Simulation summary

Crystal & Symmetry & System & lab value & Method & Remark & Result \\
\hline
WC-type zirconium monotelluride & - & - & volume 23.68 Å³/atom (diffraction) & DFT (PBEsol) & - & cell volume per atom 23.3 Å3/atom \\
ZrGa4O8 & No. 12 & - & - & HSE06 (on a learned potential's structures, which DFT didn't relax again where its forces were small, with any size correction from that potential's own relaxations, and in HSE06's lattice) & - & E_m (Cu_i, lowest-barrier path, HSE06) 0.146 eV \\
CaB4 & P4/mbm & (001) surface & - & r2SCAN meta-GGA & - & specific surface energy 2.31 J/m^2 \\
GaPd2Li3 & No. 141 & - & - & r2SCAN meta-GGA & - & ΔH_f -0.51 eV atom⁻¹ \\
Ba2OTe & P4/nmm & - & - & HSE06 hybrid DFT & - & ΔH_f -2.35 eV atom⁻¹ \\
Ba3Te4O11 & P-1 & (11-1) surface & - & r2SCAN+rVV10 & - & specific surface energy 0.51 J/m^2 \\
Cd2HgSe3 & No. 9 & - & - & HSE06 hybrid DFT & - & calculated lowest direct bandgap 0.93 eV; calculated band gap including spin-orbit coupling 0.81 eV \\
BiAcLi & No. 129 & - & - & r2SCAN+rVV10 & - & ΔH_f -0.88 eV atom⁻¹ \\
Mn2BiO6 & No. 162 & - & - & r2SCAN meta-GGA & - & G 88 GPa; E-modulus 224 GPa \\
μ-Co6Ta7 & - & - & - & r2SCAN meta-GGA & the magnetic order is undecided & net magnetization 0.08 Bohr magnetons per atom \\
Ta3Te2 & No. 139 & scheme: MBD-FI, parts: layers & - & HSE06 without dispersion (on r2SCAN+D4's structures) & - & exfoliation energy (HSE06, no vdW correction) 3.6 meV/Å^2 \\
ZnCd15Mg8S24 & No. 1 & - & - & r2SCANh & - & calculated band gap including spin-orbit coupling 3.03 eV; density ρ 3.90 g cm⁻³; formation energy with respect to competing phases 10 meV per atom \\
wolframite-type ScTaO4 & P2/c & - & - & r2SCAN (on a learned potential's structures, which DFT didn't relax again where its forces were small, with any size correction from that potential's own relaxations) & here with no correction for the supercell's size & activation barrier for oxygen vacancy migration in three dimensions 1.81 eV \\
PrPaO4 & I41/amd & (112) surface & - & the study of adsorption in HSE06+D4 (starting from r2SCAN's structures) & - & ΔE_H* (HSE06+D4) 0.407 eV \\
Mo15Y16PoO48 & No. 2 & - & - & r2SCAN+U & - & bulk elastic modulus 181 GPa \\
Zr8N7 & No. 12 & - & - & r2SCAN meta-GGA & - & net magnetization 0.00 Bohr magnetons per atom \\
SnZn31O16Se16 & No. 5 & (2 1 0) slab & - & r2SCAN meta-GGA & - & specific surface energy 0.50 J/m^2 \\
PrAu9Zn3 & C2/m & (001) surface & - & RPBE & - & RPBE-calculated adsorption energy E_ads for CO -0.34 eV; RPBE-calculated adsorption energy E_ads for H2O -0.20 eV; DFT-RPBE adsorption energy of CO relative to that of H2O -0.15 eV \\
Y3As2S & Immm & - & - & r2SCAN meta-GGA & - & highest zone-centre vibrational wavenumber excluding the longitudinal-optical (LO) shift 248 cm⁻¹ \\
CoMo2 & No. 140 & - & - & r2SCAN meta-GGA & - & ΔH_f 0.13 eV atom⁻¹ \\
CuIn3Sb2Te2 & P-4m2 & - & - & HSE06 hybrid DFT & - & calculated lowest direct bandgap 0.54 eV; calculated band gap including spin-orbit coupling 0.30 eV \\
PaTlO3 & No. 221 & - & - & r2SCAN meta-GGA & - & cell volume per atom 16.8 Å3/atom \\
GaZnRh2 & No. 123 & (1 1 0) slab & - & r2SCAN meta-GGA & - & specific surface energy 1.85 J/m^2 \\
Zn12Mg4TeS15 & No. 160 & (10-11) slab & - & r2SCAN meta-GGA & - & specific surface energy 0.50 J/m^2 \\